compound, space group, theory, result, measured
BaLa4Sb5, Immm, r2SCAN+rVV10, real part of the dielectric function at 633 nm 5.6; imaginary part of the dielectric constant at a wavelength of 633 nm 7.1, -
Mn3Al, Pmmm, r2SCAN, resistivity–mean free path product along the worst axis 65.9 ×10⁻¹⁶ Ω m², -
NH4SCN, P21/c, r2SCAN+rVV10, E_form -0.2 eV/atom, "formation enthalpy = -20 kcal/mol, or -0.108 eV/atom (thiocyanate, single crystal)"
RbTlTe, Pnma, r2SCAN+rVV10, E_hull 0.0 meV/atom; cohesive energy of the solid 2.69 eV/atom; mass density 5.90 g cm⁻³; formation enthalpy with spin-orbit coupling -0.771 eV/atom, -
CsHoMgCl6, P312, r2SCAN+rVV10, conduction-band density-of-states effective mass 4.1 m_e; effective DOS Nc (T = 300 K) 2.1e+20 cm^-3; energy separation between the two lowest conduction bands 0.15 eV; mh 5.1 m_e; hole DOS mass mdh 12 m_e; effective valence band density of states (300 K) 1e+21 cm^-3, -
Y3Au2In4, C2/m, r2SCAN, "plasma energy ħω_p 2.97 eV; Fermi-surface rms average of vF 4.36 ×10⁵ m/s; ρ·λ 26.0 ×10⁻¹⁶ Ω m²; ωp,min 2.49 eV; maximum plasma energy ħω_p 3.69 eV; product of bulk resistivity and mean free path (ρ0λ) along the optimal axis 17.6 ×10⁻¹⁶ Ω m²", -
Nb5W4Al, P4/mmm, r2SCAN, resistivity–mean free path product along the worst axis 25.5 ×10⁻¹⁶ Ω m², -
PdPtAu, P3m1, r2SCAN, per-atom electron population of the occupied Pd(4d) states 9.3; barycentre of the filled part of the Pd 4d band referenced to the Fermi energy -2.35 eV; per-atom electron population of the occupied Pt(5d) states 9.0; barycentre of the filled part of the Pt 5d band referenced to the Fermi energy -2.88 eV; per-atom electron population of the occupied Au(5d) states 9.7; barycentre of the filled part of the Au 5d band referenced to the Fermi energy -4.17 eV, -
AgNiO(AsO4), P-1, r2SCAN+U, average Bader volume of Ag 16.5 Å³; average Bader volume of Ni 8.0 Å³; average Bader volume of As 7.8 Å³; average Bader volume of O 12.7 Å³, -
alpha-InCl, -, r2SCAN+rVV10, shear modulus μ 5.9 GPa; Young's modulus 16.2 GPa; transverse contraction ratio 0.37; mass density 4.45 g cm⁻³; bulk modulus of elasticity 20.4 GPa; universal anisotropic index 0.69, "density = 4.19 g/cm³ (cubic, 298 K)"
PbAlO(AsO4), C2/c, r2SCAN, electron m* at 11° relative to [101] 0.78 m_e; electron m* at 11° relative to [10−1] 1.2 m_e; electron m* (∥ b) 1.6 m_e, -
La2Ir2Te, P6_3/mmc, r2SCAN+rVV10, electric field gradient Vzz at La -6.82 ×10²¹ V/m²; lanthanum electric field gradient (EFG) asymmetry parameter 0.00; absolute value of the nuclear quadrupole coupling constant of lanthanum 34.0 MHz; highest-frequency La NQR line 7.28 MHz; electric field gradient Vzz at Te 6.05 ×10²¹ V/m²; tellurium electric field gradient (EFG) asymmetry parameter 0.00, -
Ni2CrTi3(PO4)6, R3, r2SCAN+U, E_hull 16 meV/atom; mass density 3.41 g cm⁻³, -
Bi2MnBr8, C2/m, r2SCAN+U+rVV10, conduction-band density-of-states effective mass 0.50 m_e; effective DOS Nc (T = 300 K) 8.8e+18 cm^-3; spacing of the two lowest conduction bands in the spin channel of the CBM 0.22 eV; separation between the spin-up and spin-down conduction band minima 0.05 eV; mh 2.1 m_e; hole DOS mass mdh 2.6 m_e, -
SrAg6Zn2, P4/mmm, r2SCAN, E_form -0.1 eV/atom, -
CuH8C10O4F6, P-1, r2SCAN+rVV10, volume 10 Å³/atom, "volume = 10.74 Å³/atom (173 K, diffraction)"
Ca4SbAsO, I4mm, r2SCAN, shear modulus μ 39.0 GPa; Young's modulus 94.4 GPa; transverse contraction ratio 0.21; mass density 3.64 g cm⁻³; bulk modulus of elasticity 53.5 GPa; universal anisotropic index 0.10, -
CrMn2AlC, P4/mmm, r2SCAN, average Bader volume of Cr 12.2 Å³; average Bader volume of Mn 12.3 Å³; average Bader volume of Al 13.5 Å³; average Bader volume of C 10.1 Å³, -
Hf2IrPt5, Pbam, r2SCAN, mean imaginary part of the interband dielectric function from 800 to 2500 nm 20, -
Ti2NiIrCu2Al2, P-4m2, r2SCAN, N(EF) including spin-orbit coupling 0.62 per eV per atom; binding energy per atom relative to free atoms (SOC included) 5.00 eV/atom, -
NiPt, P4/nmm, r2SCAN, magnetic moment on the nickel atom 0.89 Bohr magnetons; magnetic moment on the platinum atom 0.23 Bohr magnetons, "Ni0.5Pt0.5 (alloy, Fm-3m): ordered moment = 0.28 μB (for Ni, magnetic diffuse neutron scattering), ordered moment = 0.17 μB (for Pt, magnetic diffuse neutron scattering)"
ZrAu2Zn8, Immm, r2SCAN, "plasma energy ħω_p 4.02 eV; Fermi-surface rms average of vF 6.11 ×10⁵ m/s; ρ·λ 20.8 ×10⁻¹⁶ Ω m²; ωp,min 2.99 eV; maximum plasma energy ħω_p 5.31 eV; product of bulk resistivity and mean free path (ρ0λ) along the optimal axis 12.6 ×10⁻¹⁶ Ω m²", -
Ta4Nb2C5, C2/m, r2SCAN, Ta 5d partial density of states at the Fermi level per eV per Ta atom 0.45; Nb 4d partial density of states at the Fermi level per eV per Nb atom 0.53; C 2p partial density of states at the Fermi level per eV per C atom 0.12, -
YMgRhAu, F-43m, r2SCAN, N(EF) including spin-orbit coupling 0.58 per eV per atom, -